First-principles data

formula & space group & case & measured & functional & remark & calculated bandgap energy [eV] \\
\hline
Tl$_2$PbGeTe$_2$ & R3m, rhombohedral & nanosheet, layer count 2 & - & PBE+D3(BJ) & - & 0.0 \\
AlCuCo & - & slab cut parallel to the (100) plane, thickness t ≈ 7 Å & - & DFT (r2SCAN) & doubtful & 0.0 \\
α-PtO$_2$ & P$\bar{3}$m1, trigonal & nanosheet, layer count 2 & PtO2 (P-3m1): band gap 1.8 eV (nanostructure, quoted from Jin et al.) & PBE+D3(BJ) & - & 1.5 \\
AlScN$_2$ & Pmn2$_1$, orthorhombic & - & - & DFT-PBE & - & 2.4 \\